Simulation summary

DFT-PBEsol gives rock-salt PbTe a calculated band gap E_g of 0.65 eV. When it is measured, the band gap is 0.3 eV (298 K).
DFT-PBEsol predicts that orthorhombic cadmium tin oxide Cd2SnO4 (Pbam, No. 55) (remark: doubtful: it includes the strain energy of another functional's geometry) has a heat of formation of -1.43 eV/atom.
DFT (LDA) gives hexagonal yttrium silver germanide YAgGe (P-62m, No. 189) (-3% [11-20] uniaxial strain) (remark: doubtful: the k-mesh, or the interpolation on it, may be too coarse) a density of states N(E) averaged over approximately E_F ± 0.2 eV of 0.142 states/eV per atom.
WC predicts that B4 MgO (6 GPa) has an electron effective mass of 0.36 m_e.
DFT-PBE gives tetragonal ZnGa2 intermetallic (I4/mcm, No. 140) a cell volume per atom of 18.0 Å3/atom.
DFT-PBEsol predicts that Al3InP4 (P-43m) (-0.5% uniaxial strain along [001]) has a frequency of the lowest Γ-point optical mode (negative values denote imaginary frequencies) of 90.93 cm-1.
SCAN predicts that rhombohedral magnesium tin arsenide MgSnAs2 (R3m, No. 160) (remark: doubtful: it includes the strain energy of another functional's geometry) has a heat of formation of -0.30 eV/atom.
DFT-PBE gives orthorhombic MnFeCoNi5 intermetallic (Pmm2, No. 25) a net spin moment of 1.34 μ_B/atom.
hybrid DFT (HSE06) predicts that a two-dimensional structure of CrSiTe3 (in-plane ε_xx = ε_yy = +2%) has an electron affinity of 4.39 eV.
DFT (r2SCAN) gives KSrWNbO6 (F-43m) a D_calc of 6.535 g/cc, a mean nearest-neighbour distance of 2.145 Å, a lattice parameter a of 7.977 Å and an average distance from the Sr site to its 12 nearest neighbors of 2.821 Å.
WC gives Ag3Cu4Al5 (Cmm2) (remark: doubtful) a density of states N(E) averaged over approximately E_F ± 0.4 eV of 0.283 states/eV per atom.
SevenNet-l3i5 (machine-learned potential) predicts that Heusler Co2MoSi (Fm-3m, No. 225) has a heat of formation of -0.24 eV/atom.
PET-OMAD-S (machine-learned potential) predicts that hexagonal Co2Al5 intermetallic (P6_3/mmc, No. 194) ((0001)-plane biaxial strain: +3%, cell clamped out of plane) has a strain energy of 21.63 meV per atom and a mean biaxial stress (tension positive) of 7.947 GPa.
DFT-PBEsol predicts that a two-dimensional structure of MoSeTe (in-plane ε_xx = ε_yy = +0.75%) has a strain energy of 1.307 meV per atom and a mean in-plane 2D stress (positive = tensile) of 0.981 N/m.
DFT-PBE gives zinc-blende CdTe a K_0 of 35 GPa. In the lab, it shows a bulk modulus of 42 GPa (zincblende, powder, high-pressure XRD).
DFT-PBE gives orthorhombic ordered W0.5Mo0.5O3 (Amm2, No. 38) a lattice parameter a of 7.449 Å, a lattice constant b of 5.560 Å, a length of lattice vector c of 5.598 Å, a D_calc of 5.383 g/cc, a mean nearest-neighbour distance of 1.799 Å and a shortest center-to-vertex distance in the Mo coordination polyhedron of 1.740 Å.
PET-OMat-S (machine-learned potential) predicts that cubic indium tungsten oxide InWO3 (Pm-3m, No. 221) (+0.75% [001] uniaxial strain) (remark: without LO-TO splitting) has an ω_max(Γ) of 501 cm-1.
DFT-PBE predicts that a two-dimensional structure of GeBi2Te4 has an IP of 5.21 eV.
MACE-MPA-0 (machine-learned potential) gives TiOsTe (F-43m) a longitudinal wave speed c_L in a polycrystal of 4.944 km/s, a v_t (polycrystal) of 2.226 km/s and a Debye temperature derived from elastic moduli of 278.4 K.
DFT-PBE gives NaPb (P4/mmm) a Debye temperature derived from elastic moduli of 143.4 K.
PET-MAD-S 1.6 (machine-learned potential) gives wurtzite Si0.5Ge0.5 (starting from the wurtzite structure) an elastic stiffness constant C44 of 40.01 GPa and a relative energy vs. the P63mc polymorph of 2.85 meV per atom.
SevenNet-l3i5 (machine-learned potential) gives TlCuI3 (P63/mmc) a cell volume per atom of 34.3 Å3/atom.
EAM (force field) gives D022 Pd3Ta (I4/mmm) a frequency of the lowest Γ-point optical mode (negative values denote imaginary frequencies) of 98.15 cm-1.
DFT (LDA) gives Ba2FeVO6 (P4/mmm) a net spin moment of 0.34 μ_B/atom.
PET-OMAD-S (machine-learned potential) predicts that trigonal GeSi2 (P3m1, No. 156) (-2.4% biaxial strain parallel to (11-20)) has a strain energy of 12.47 meV per atom and a mean biaxial stress (tension positive) of -4.005 GPa.
DFT (r2SCAN) gives Rb4Mn3ZnF12 (Im-3m) a calculated gap between occupied and unoccupied bands at the sampled k-points (may overestimate the band gap, reported as 0 below 0.1 eV) of 2.81 eV.
DFT-PBEsol gives rhombohedral ordered Ta0.5Nb0.5C (R-3m, No. 166) (-2.25% [1-100] uniaxial strain) a calculated band gap E_g of 0.00 eV.
MACE-MPA-0 (machine-learned potential) predicts that CaPdF6 (R-3) (-2% biaxial strain in the (0001) plane) has a strain energy of 1.231 meV per atom and a mean biaxial stress (tension positive) of -0.587 GPa.
DFT-PBEsol predicts that HgGaAlTe4 (I-4) has a cell volume per atom of 31.6 Å3/atom.
DFT-PBEsol predicts that BiSbTe3 (Pnma) (remark: doubtful: the gap is so narrow that the bands may be inverted) has an electron effective mass of 0.22 m_e.
DFT-PBEsol predicts that VFe2Co (P4/mmm) (-1.5% uniaxial strain along [100]) (remark: doubtful) has a cell volume per atom of 11.1 Å3/atom.
DFT (LDA) predicts that Hf4CoIr3Sb4 (P-43m) has a heat of formation of -0.89 eV/atom.